First-principles data

- CoCuAl2 in P4/mmm: GGA-PBEsol formation energy per atom -0.4 eV atom⁻¹
- HfMoO5 in Pmn21: GGA-PBEsol formation energy per atom -2.6 eV atom⁻¹
- Cd2ZnTe3 in Pm: GGA-PBEsol formation energy per atom -0.4 eV atom⁻¹
- RhCoAl2 in P4/mmm: SevenNet-l3i5 (machine-learned potential) formation energy per atom -0.9 eV atom⁻¹
- Ta3Hf2C5 in Cm: LAK (remark: doubtful: it includes the strain energy of another functional's geometry) formation energy per atom -0.2 eV atom⁻¹
- HgMg3Zn2S4Se2 in Cm: r²SCAN formation energy per atom -1.1 eV atom⁻¹
- MoSTe in P-3m1, sheet, 1 layer: optB88-vdW (remark: doubtful: it includes the strain energy of another functional's geometry) formation energy per atom -0.4 eV atom⁻¹
- ordered W0.5Mo0.5S2 in Cm: PBE+D3(BJ) formation energy per atom -1.0 eV atom⁻¹
- Ge2BiSb3Se8 in Cm: GGA-PBEsol formation energy per atom -0.2 eV atom⁻¹
- RbInBr4 in P21/c: PET-OMat-S+D3(BJ) (machine-learned potential) formation energy per atom -1.4 eV atom⁻¹
- Sc2InAlGaN5 in C2/m: r²SCAN (remark: doubtful: it includes the strain energy of another functional's geometry) formation energy per atom -1.1 eV atom⁻¹
- PbTiCl6 in R3: PBE+D3(BJ) formation energy per atom -1.5 eV atom⁻¹
- FeW3 in Fm-3m: SCAN (remark: doubtful: it includes the strain energy of another functional's geometry) formation energy per atom 0.2 eV atom⁻¹
- Sc2Ge2S5 in P-3m1, ultrathin sheet, thickness 1 layer: PET-OMAD-S (machine-learned potential) (remark: doubtful: it includes the strain energy of another functional's geometry) formation energy per atom -1.2 eV atom⁻¹
- ordered AlP0.5As0.5 in R3m: TPSS (remark: doubtful: it includes the strain energy of another functional's geometry) formation energy per atom -0.6 eV atom⁻¹
- Sr3Si6N2O12 in P-3: WC (remark: doubtful: it includes the strain energy of another functional's geometry) formation energy per atom -2.8 eV atom⁻¹
- ordered W0.5Mo0.5Te2 in Pmn21, ultrathin sheet, thickness 1 layer: rev-vdW-DF2 formation energy per atom 0.0 eV atom⁻¹
- Cu3Au-type Pt3Cd: vdW-DF-C09 (remark: doubtful: it includes the strain energy of another functional's geometry) formation energy per atom -0.2 eV atom⁻¹
- orthorhombic palladium monosilicide: GGA-PBE (remark: doubtful: it includes the strain energy of another functional's geometry) formation energy per atom -0.5 eV atom⁻¹; vs lab value: formation enthalpy -54 kJ/mol
- B2 RuTi in Pm-3m: GGA-PBEsol (remark: doubtful: it includes the strain energy of another functional's geometry) formation energy per atom -0.7 eV atom⁻¹; vs lab value: formation enthalpy -154 kJ/mol (by calorimetry)
- diindium trioxide in C2/c: DFT-LDA (remark: doubtful: it includes the strain energy of another functional's geometry) formation energy per atom -1.6 eV atom⁻¹; vs lab value: In2O3 (Ia-3): formation enthalpy -221.3 kcal/mol (298 K)
- Be3ZnSTeSe2 in Cm: r²SCAN+D4 formation energy per atom -0.8 eV atom⁻¹
- WMoO4 in Cm: r²SCAN+D3(BJ) formation energy per atom -2.1 eV atom⁻¹
- KNaTaNbO6 in Pmmm: GGA-PBE formation energy per atom -2.6 eV atom⁻¹